First-principles data

With MACE-MPA-0 (machine-learned potential), we obtain for ordered LaGa0.5Al0.5S3 (#123) an atomic volume of 21 Å^3/atom. Calculations on corundum V2O3 with LDA yield an atomic volume of 9 Å^3/atom. As measured, it has a volume of 9.88 Å³/atom (diffraction).